## Nb2NiAl3 (R-3m)
r2SCAN results
cell length a: 5.113 Å
unit-cell edge length c: 11.78 Å
volumetric mass density: 6.079 g/cm3
average nearest-neighbour interatomic distance: 2.590 Å
mean bond length at the Nb site for 16-fold coordination: 2.972 Å

## ordered Cd₀.₂Zn₀.₈S₀.₄Te₀.₆ (R3m, no. 160), +0.8% biaxial strain in the (10-10) plane
HSE06 results
cell length a: 4.203 Å
unit-cell edge length c: 51.91 Å
volumetric mass density: 5.112 g/cm3
average nearest-neighbour interatomic distance: 2.497 Å
shortest S–neighbor distance in the first coordination shell: 2.347 Å
d_max from S to its first coordination shell: 2.578 Å

## ordered Mg₀.₅Zn₀.₅S₀.₇₅Se₀.₂₅ (Pm, no. 6), -1.6% uniaxial strain along [010]
r2SCAN results
cell length a: 6.473 Å
unit-cell parameter b: 3.897 Å
unit-cell edge length c: 6.911 Å
volumetric mass density: 3.377 g/cm3
average nearest-neighbour interatomic distance: 2.375 Å
shortest Se–neighbor distance in the first coordination shell: 2.436 Å

## ordered Ga₀.₇₅Al₀.₂₅P₀.₂₅As₀.₇₅ (P3m1, no. 156)
r2SCAN results
cell length a: 3.958 Å
unit-cell edge length c: 13.06 Å
volumetric mass density: 4.610 g/cm3
average nearest-neighbour interatomic distance: 2.417 Å

## ZnSnBaSb₂ (Cmc2₁, no. 36)
PBEsol results
remark: doubtful: the k-mesh, or the interpolation on it, may be too coarse
cell length a: 4.762 Å
unit-cell parameter b: 17.41 Å
unit-cell edge length c: 7.247 Å

## Mo₂ZrO₈ (Pmn2₁, no. 31)
r2SCAN results
cell length a: 5.908 Å
unit-cell parameter b: 7.341 Å
unit-cell edge length c: 9.195 Å
volumetric mass density: 3.424 g/cm3
average nearest-neighbour interatomic distance: 1.782 Å
shortest O–neighbor distance in the first coordination shell: 1.691 Å
experiment: a = 5.879, b = 7.329, c = 9.13 Å (295 K, powder X-ray diffraction, on the paper's own axes); Mo2ZrO8 (monoclinic, C2/c): density = 4.771 g/cm³ (powder, X-ray density, X-ray diffraction)

## wurtzite GaP (P6₃mc, no. 186), at 0.5 GPa
r2SCAN results
cell length a: 3.835 Å
unit-cell edge length c: 6.326 Å
volumetric mass density: 4.151 g/cm3
average nearest-neighbour interatomic distance: 2.354 Å
shortest Ga–neighbor distance in the first coordination shell: 2.354 Å
d_max from Ga to its first coordination shell: 2.364 Å
experiment: GaP (P63mc): a = 3.842, c = 6.335 Å (nanostructure, synchrotron X-ray diffraction); GaP (zincblende, F-43m) at ambient pressure: density = 4.129 g/cm³

## Cd₂PbRb₂Se₄ (C2/m, no. 12)
HSE06 results
cell length a: 16.70 Å
unit-cell parameter b: 4.412 Å
unit-cell edge length c: 8.273 Å
volumetric mass density: 5.303 g/cm3
average nearest-neighbour interatomic distance: 2.886 Å
cell angle beta (conventional cell): 109.2 deg